We ran r²SCAN on TiTaGe2 (P4/mmm) and found that its formation energy is -0.15 eV/atom. When ScGaAlN3 (I4mm) is calculated with PET-MAD-S 1.6 (machine-learned potential) (remark: without LO-TO splitting), the highest zone-center phonon frequency is 745 cm-1. When zinc-blende CdTe (F-43m) (at 8 GPa) is calculated with HSE06, the theoretical band gap is 2.04 eV. Experimentally, CdTe (F-43m) at ambient pressure has a band gap of 1.49 eV (300 K). When W2IrCu (Pmm2) is calculated with RPBE (remark: doubtful: it includes the strain energy of another functional's geometry), the formation energy is 0.06 eV/atom. We ran revTPSS on WTaCSi (Pmm2) (remark: doubtful: it includes the strain energy of another functional's geometry) and found that its formation energy is -0.10 eV/atom. When 3C-SiC is calculated with HSE06, the theoretical band gap is 2.25 eV. Measurements on it find a band gap of 2.4 eV (cubic 3C zincblende). When TiAg2Al (P4mm) is calculated with PBEsol, the lowest optical phonon at the zone centre (negative if imaginary) is 93.67 cm⁻¹, the resistivity from phonons at 300 K (in the basal plane) is 15.83 μΩ cm, the resistivity from phonons at 300 K (along c) is 20.35 μΩ cm, the electron-phonon coupling constant λ is 0.307 and the electrons' mean free path at 300 K is 7.640 nm. When Ta2HfC3 (I4/mmm) is calculated with MACE-MPA-0 (machine-learned potential), the bulk modulus is 343 GPa. When rocksalt CaS is calculated with PBEsol, the mean electron effective mass is 0.40 m_e. We ran LDA on HfTiC2 (I41/amd) and found that its density of states within about 0.2 eV of the Fermi level is 0.144 states/eV per atom. We ran PET-MAD-S 1.6 (machine-learned potential) on CsCl-type RuAl and found that its volume is 13.2 Å³/atom. Experiment gives it a volume of 13.39 Å³/atom (diffraction). When 2H-SnS2 (P-3m1) (-0.5% biaxial strain in the (0001) plane) is calculated with PBE+D3(BJ), the bulk modulus is 37 GPa. In experiments on SnS2 (berndtite, P-3m1), the bulk modulus is 29 GPa (single crystal, linear P-V fit to 5 GPa, static compression). We ran MACE-MPA-0 (machine-learned potential) on Pb2SnS3 (I4/mmm) and found that its volume is 26.5 Å³/atom. When zincblende GaP ((001) biaxial strain, ε = -0.75%) is calculated with PBEsol, the hole mass (harmonic mean over directions) is 0.209 m_e, the energy relative to the unstrained cell is 1.123 meV/atom and the mean in-plane stress, positive in tension is -1.093 GPa. Measurements on unstrained GaP (zincblende, F-43m) find a hole mass of 0.5 m_e (300 K). When α-Ca is calculated with PW91, the volume is 41.8 Å³/atom. When it is measured, the volume is 43.34 Å³/atom (diffraction). When B1 HfC is calculated with PBE, the volume is 12.3 Å³/atom. We ran PBE on B1 ZrC (at 4 GPa) and found that its volume is 12.8 Å³/atom. Experimentally, ZrC (Fm-3m) at ambient pressure has a volume of 12.98 Å³/atom (298 K, diffraction). We ran revPBE on hexagonal close-packed Ti (at 12 GPa) and found that its theoretical band gap is 0.00 eV. As measured, Ti (P63/mmc) at ambient pressure has a band gap of 0 eV (a metal, no gap). When Zr2HfC3 (P-3m1) is calculated with PBEsol, the density of states within about 0.2 eV of the Fermi level is 0.148 states/eV per atom, the Drude plasma energy (mean over directions) is 3.270 eV, the Drude plasma energy (along c) is 3.312 eV, the resistivity times mean free path, ρλ (mean over directions) is 30.59 10⁻¹⁶ Ω m², the resistivity times mean free path, ρλ (in the basal plane) is 31.07 10⁻¹⁶ Ω m² and the resistivity times mean free path, ρλ (along c) is 29.66 10⁻¹⁶ Ω m². When ZnSiN2 (P3m1) ((0001) biaxial strain, ε = +2%) is calculated with PBEsol on HSE06 bands + SOC, the electron mobility at 300 K (mean over directions) is 434.8 cm²/(V s), the electron mobility at 300 K (in the strained plane, on average) is 474.1 cm²/(V s), the electron mobility at 300 K (normal to the strained plane) is 356.1 cm²/(V s), the hole mobility at 300 K (mean over directions) is 27.73 cm²/(V s), the hole mobility at 300 K (in the strained plane, on average) is 35.60 cm²/(V s) and the hole mobility at 300 K (normal to the strained plane) is 11.98 cm²/(V s). When diamond cubic Si is calculated with PBE0@PBE, the theoretical band gap is 1.73 eV. As measured, Si (Fd-3m) has a band gap of 1.11 eV (indirect). When wurtzite ZnS (under uniaxial strain of +0.5% in the [0001] direction) is calculated with r²SCAN, the theoretical band gap is 2.86 eV. As measured, unstrained ZnS (2H, P63mc) has a band gap of 3.91 eV (2 K, gap at Gamma). When MoAg2 (Immm) (on the lattice of MoPt2) is calculated with MS2, the density of states within about 0.2 eV of the Fermi level is 0.880 states/eV per atom, the mean Fermi velocity is 3.375 10⁵ m/s, the spin polarisation near the Fermi level is 21.09 % and the largest spin moment on one atom is 0.639 μB. We ran LDA on ScAlN2 (R3m) (under uniaxial strain of +0.8% in the [1-100] direction) (remark: doubtful: the k-points may have missed a band edge, or a crossing of bands) and found that its mean electron effective mass is 1.73 m_e. When C15 LaRu2 (Fd-3m) is calculated with PBEsol, the density of states within about 0.2 eV of the Fermi level is 1.362 states/eV per atom, the elastic constant C11 is 157.4 GPa, the elastic constant C12 is 164.3 GPa and the elastic constant C44 is 11.58 GPa. We ran HSE06 on pyrite-type RuS2 (Pa-3) and found that its theoretical smallest direct gap is 1.958 eV. In experiments on it, the smallest direct gap is 1.85 eV. When diamond (C) ((001) biaxial strain, ε = -0.8%) is calculated with PBEsol, the density is 3.596 g/cm³, the mean distance to the nearest neighbour is 1.533 Å, the shortest distance from C to its first shell of neighbours is 1.533 Å, the longest distance from C to its first shell of neighbours is 1.533 Å and the strain normal to the (001) plane is 0.213 %. Experimentally, unstrained C (diamond, Fd-3m) has a density of 3.53 g/cm³ (298 K). When B2 CsBr is calculated with PBEsol, the shear modulus (Hill average) is 9.50 GPa, the Young's modulus (Hill average) is 23.76 GPa, the elastic constant C11 is 31.23 GPa, the elastic constant C12 is 8.17 GPa and the elastic constant C44 is 8.35 GPa. Experiment gives it a shear modulus of 8.8 GPa (cubic, 293 K, polycrystal average from single-crystal data), a Young's modulus of 22.4 GPa (polycrystal, 293 K, Hill average computed from single-crystal elastic constants), a C11 of 34.37 GPa (single crystal, 4.2 K), a C12 of 8.4 GPa (single crystal, 293 K, ultrasonic) and a C44 of 7.5 GPa (single crystal, 293 K, ultrasonic). We ran PBEsol on HfTi2C3 (I4/mmm) and found that its bulk modulus is 254 GPa. We ran PBEsol on Sc3TiN4 (Pm-3m) and found that its volume is 10.6 Å³/atom. We ran PBEsol on CaB2SnO6 (R-3) and found that its shear modulus (Hill average) is 60.46 GPa, its Young's modulus (Hill average) is 156.0 GPa, its elastic constant C11 is 268.0 GPa, its elastic constant C12 is 93.14 GPa and its elastic constant C13 is 80.19 GPa. We ran r²SCAN on CdPd (P-6m2) and found that its lowest optical phonon at the zone centre (negative if imaginary) is 101.1 cm⁻¹, its resistivity from phonons at 300 K (in the basal plane) is 6.591 μΩ cm, its resistivity from phonons at 300 K (along c) is 4.556 μΩ cm and its electrons' mean free path at 300 K is 20.92 nm.